DFT results

- BS (P-3m1): HSE06 cell volume per atom 16.2 Å³ per atom
- KFeSiO4 (I-4): r2SCAN+U cell volume per atom 16.4 Å³ per atom
- HfZrO4 (Cmmm): r2SCAN cell volume per atom 12.7 Å³ per atom
- KTlF4 (I41/a): r2SCAN cell volume per atom 15.7 Å³ per atom
- RbPbLuF6 (P-6): r2SCAN cell volume per atom 14.5 Å³ per atom
- LaRhC2 (Amm2): r2SCAN cell volume per atom 15.1 Å³ per atom
- Mn2C (P-31m): r2SCAN cell volume per atom 10.4 Å³ per atom
- PuAsTe (P4/nmm): r2SCAN+rVV10 cell volume per atom 25.6 Å³ per atom
- Sc2Zr5O13 (Cm): PBE cell volume per atom 14.4 Å³ per atom
- Sc5Ge3 (P63/mcm): PBE cell volume per atom 20.3 Å³ per atom
- Mn4PdTe4 (I-42m): r2SCAN+rVV10 cell volume per atom 25.6 Å³ per atom
- Zr2NH (P3m1): PBE cell volume per atom 12.6 Å³ per atom
- La2CdSe4 (I-42d): r2SCAN+rVV10 cell volume per atom 26.1 Å³ per atom
- LiLuF4 (P4/nbm): r2SCAN cell volume per atom 11.3 Å³ per atom
- MgZn2MnTe4 (I-42m): r2SCAN+rVV10 cell volume per atom 30.2 Å³ per atom
- LaAu2 (P6/mmm), no spin: r2SCAN cell volume per atom 24.3 Å³ per atom
- MnSb2F12 (R-3): r2SCAN+U cell volume per atom 14.2 Å³ per atom [experimental value: MnSb2F12 (P-1): volume = 14.37 Å³/atom (diffraction)]
- HgO (R-3c): r2SCAN+rVV10 cell volume per atom 18.4 Å³ per atom [experimental value: HgO (Imm2): volume = 16.13 Å³/atom (diffraction)]
- GaNbO4 (Pnc2): r2SCAN cell volume per atom 10.6 Å³ per atom [experimental value: GaNbO4 (C2): volume = 12.59 Å³/atom (diffraction)]
- ZrNi3 (P63/mmc): PBE cell volume per atom 13.2 Å³ per atom
- Mn3Se2S (Cmcm): r2SCAN cell volume per atom 18.8 Å³ per atom
- TlCu4Se3 (P4/mmm): r2SCAN+rVV10 cell volume per atom 18.9 Å³ per atom
- GdAgSi (P-6m2): r2SCAN cell volume per atom 20.9 Å³ per atom
- AgFe2O4 (C2/m): r2SCAN+U cell volume per atom 13.7 Å³ per atom
- Cs2Au4Be (F-43m): r2SCAN cell volume per atom 28.1 Å³ per atom
- MnWBr5 (C2221): r2SCAN+U+rVV10 cell volume per atom 29.3 Å³ per atom
- CsNaCd2Te3 (P2221): r2SCAN+rVV10 cell volume per atom 35.2 Å³ per atom
- O-form P2O5: PBE cell volume per atom 13.7 Å³ per atom [experimental value: volume = 12.45 Å³/atom (diffraction)]
- Li4CoMn2N3 (C2): r2SCAN+rVV10 cell volume per atom 12.0 Å³ per atom
- LiRu2ZnP2 (P4mm): r2SCAN cell volume per atom 14.6 Å³ per atom
- LaFeB4 (Cmmm), nonmagnetic calculation: r2SCAN cell volume per atom 10.7 Å³ per atom
- LiV2O5 (C2): r2SCAN+U cell volume per atom 12.1 Å³ per atom [experimental value: LiV2O5 (Cmcm): volume = 12.53 Å³/atom (diffraction)]